DFT results

Sr$_{2}$Cu$_{3}$O$_{4}$Cl$_{2}$ in I4/mmm, no. 139 (at the lattice parameters of Sr$_{2}$Cu$_{3}$O$_{4}$Br$_{2}$) was studied in DFT (PBEsol) (remark: doubtful), where its density of states within about 0.4 eV of the Fermi level equals 0.251 states/eV per atom and its largest spin moment on one atom equals 0.435 μB. Experimentally, unstrained Sr2Cu3O4Cl2 (I4/mmm) has an ordered moment of 0.4 μB (single crystal, for Cu, 10 K, neutron diffraction). Within rSCAN, Pd$_{2}$Ni$_{6}$Ge$_{7}$Si in Pm, no. 6 (+1% biaxial strain parallel to (001)) is found to have a density of states within about 0.4 eV of the Fermi level of 0.289 states/eV per atom. Hf3Zr2TiN6 in C2/m (+3.6% uniaxial strain along [001]) was studied in DFT (PBE), where its density of states within about 0.4 eV of the Fermi level equals 0.326 states/eV per atom. Hf6AlC7 in R-3m was studied in DFT (r2SCAN) (remark: doubtful), where its density of states within about 0.4 eV of the Fermi level equals 0.263 states/eV per atom. Within DFT (PBE), PtCo6CuAl8 in Pmmm is found to have a density of states within about 0.4 eV of the Fermi level of 0.430 states/eV per atom. Within DFT (LDA), Hf$_{2}$SiGeTe$_{8}$ in Pmmm, no. 47 is found to have a density of states within about 0.4 eV of the Fermi level of 0.643 states/eV per atom. FeO in I$\bar{4}$m2, no. 119 (pressure: 1.5 GPa) was studied in MS2, where its density of states within about 0.4 eV of the Fermi level equals 0.369 states/eV per atom and its largest spin moment on one atom equals 2.982 μB. When FeO (Fm-3m) is measured, the ordered moment is 4.03 μB (for Fe, for the composition Fe₀.₉₉O, at 8 K, by neutron diffraction, on a powder). Within vdW-DF-cx, ordered Sn$_{0.5}$Ge$_{0.5}$ in Pm, no. 6 ([010]–[001] shear strain: +3.38%) is found to have a density of states within about 0.4 eV of the Fermi level of 0.089 states/eV per atom, an energy relative to the unstrained cell of 2.735 meV/atom and a shear stress of 0.848 GPa.